DFT results

Compound; Space group; System; Functional; Remark; Result; experiment
ordered Ga0.6Al0.4As; #160; neutral Al vacancy defect (Vac_Al) (site 1 of 2), supercell of 40 atoms; r2SCAN; -; "theoretical widest band gap in the vicinity of the Fermi level 1.099 eV; theoretical E_LUMO − E_HOMO 0.000 eV"; Ga0.6Al0.4As (alloy, F-43m): band gap = 1.92 eV (film, 296 K, band-edge photoluminescence peak energy, composition by AES)
HfS3; #11; -; LDA; -; harmonic average of the effective mass of holes over crystal directions 0.656 m₀; -
CaCo2As2; #139; (101) slab, 3.7 Å thick; PBE; -; "density of states within about 0.2 eV of the Fermi energy 0.758 states/eV per atom; spin polarisation in the vicinity of the Fermi level -7.91 %; maximum local spin moment 0.068 Bohr magnetons"; -
Ba2Bi2O2Se3; #12; -; PBEsol; -; volume 26.1 Å^3/atom; Ba2Bi2O2Se3 (P21/c): volume = 26.45 Å³/atom (295 K, diffraction)
LaSO; #64; -; PBEsol+D3(BJ); doubtful: it includes the strain energy of another functional's geometry; formation energy from the elements -2.81 eV atom⁻¹; -
LaB6; #221; Zr dopant on a La site (Zr_La), 1 of 4 replaced; vdW-DF-cx; -; density of states within about 0.4 eV of the Fermi energy 0.145 states/eV per atom; -
CoCu2; -; thin (0001)-oriented layer, ~13 Å slab cut parallel to {111} of the cubic parent structure, with Mg occupying the outermost Cu sites; LDA; -; "density of states within about 0.2 eV of the Fermi energy 0.852 states/eV per atom; spin polarisation in the vicinity of the Fermi level -41.45 %; maximum local spin moment 1.303 Bohr magnetons"; -
HfZrTiGeO8; #82; neutral H interstitial (H_i), supercell of 24 atoms; PBEsol; doubtful; "net magnetic moment of the simulation cell (spin only) 0.999 Bohr magnetons; maximum local spin moment 0.416 Bohr magnetons"; -